Computed values

[r²SCAN] Pt2In (P63/mmc), at 15 GPa: unit cell dimension a = 4.456 Å, c lattice constant = 5.518 Å, D_calc = 17.67 g cm⁻³, average nearest-neighbor distance ⟨dNN⟩ = 2.635 Å, minimum pair distance r_min around Pt sites = 2.573 Å
[r²SCAN] Ca4SnTe5 (I4/mmm, No. 139): unit cell dimension a = 4.516 Å, c lattice constant = 32.05 Å, D_calc = 4.660 g cm⁻³, average nearest-neighbor distance ⟨dNN⟩ = 3.193 Å, d_min(Te–first shell) = 3.193 Å, maximum distance from Te to its first-shell neighbors = 3.213 Å
[GGA-PBEsol] Li2Se2AsPS2 (Pm, No. 6): unit cell dimension a = 3.784 Å, b-axis lattice constant = 3.663 Å, c lattice constant = 33.21 Å, D_calc = 3.704 g cm⁻³, average nearest-neighbor distance ⟨dNN⟩ = 2.344 Å, conventional unit cell angle β = 93.07 °
[r²SCAN] BaTi2O5 (Pnma): unit cell dimension a = 10.28 Å, b-axis lattice constant = 3.925 Å, c lattice constant = 10.93 Å, D_calc = 4.716 g cm⁻³, average nearest-neighbor distance ⟨dNN⟩ = 1.944 Å, d_min(O–first shell) = 1.748 Å; vs experimental value: a = 10.238, b = 3.927, c = 10.928 Å (diffraction, on the paper's own axes); BaTi2O5 (monoclinic, C2): density = 5.2 g/cm³ (single crystal)
[HSE] Ca3Al3Si2TaO14 (P321): unit cell dimension a = 8.040 Å, c lattice constant = 4.916 Å, D_calc = 3.996 g cm⁻³, average nearest-neighbor distance ⟨dNN⟩ = 1.791 Å; vs experimental value: density = 4.04 g/cm³ (langasite type, single crystal, 298 K)
[r²SCAN] Sc2PtCu2 (I4/mmm, No. 139), under uniaxial strain of -0.8% in the [110] direction: unit cell dimension a = 3.310 Å, c lattice constant = 14.56 Å, D_calc = 8.581 g cm⁻³, average nearest-neighbor distance ⟨dNN⟩ = 2.672 Å, d_min(Pt–first shell) = 2.810 Å, maximum distance from Pt to its first-shell neighbors = 3.310 Å
[r²SCAN] SrMg2Pd (Cmcm) (remark: doubtful: the k-mesh, or the interpolation on it, may be too coarse): unit cell dimension a = 4.410 Å, b-axis lattice constant = 11.32 Å, c lattice constant = 8.124 Å; vs experimental value: a = 4.364 Å (single crystal, single-crystal X-ray diffraction, on the paper's own axes)
[r²SCAN] WNi2Si3 (Pmc21, No. 26): unit cell dimension a = 3.431 Å, b-axis lattice constant = 8.642 Å, c lattice constant = 5.183 Å, D_calc = 8.329 g cm⁻³, average nearest-neighbor distance ⟨dNN⟩ = 2.301 Å, d_min(W–first shell) = 2.500 Å
[HSE] ramsdellite titania, +2% (100) biaxial strain: unit cell dimension a = 9.284 Å, b-axis lattice constant = 3.013 Å, c lattice constant = 4.991 Å, D_calc = 3.800 g cm⁻³, average nearest-neighbor distance ⟨dNN⟩ = 1.889 Å, d_min(O–first shell) = 1.878 Å; vs experimental value: TiO2 (Pnma): a = 9.459, b = 2.958, c = 4.902 Å (diffraction, on the paper's own axes); unstrained TiO2 (TiO2-R (ramsdellite), Pnma): density = 3.87 g/cm³
[r²SCAN] MoWCo4Ni2 (Cmmm, No. 65): unit cell dimension a = 5.103 Å, b-axis lattice constant = 6.996 Å, c lattice constant = 5.104 Å, D_calc = 11.54 g cm⁻³, average nearest-neighbor distance ⟨dNN⟩ = 2.513 Å, d_min(Mo–first shell) = 2.512 Å
[r²SCAN] Hf3Co (Cmcm, No. 63): unit cell dimension a = 3.221 Å, b-axis lattice constant = 10.81 Å, c lattice constant = 8.780 Å, D_calc = 12.91 g cm⁻³, average nearest-neighbor distance ⟨dNN⟩ = 2.557 Å
[GGA-PBEsol] Mn2Fe2Ni3 (R3m, No. 160), 5 GPa: unit cell dimension a = 2.417 Å, c lattice constant = 41.92 Å, D_calc = 9.338 g cm⁻³, average nearest-neighbor distance ⟨dNN⟩ = 2.399 Å, d_min(Fe–first shell) = 2.355 Å, maximum distance from Fe to its first-shell neighbors = 2.456 Å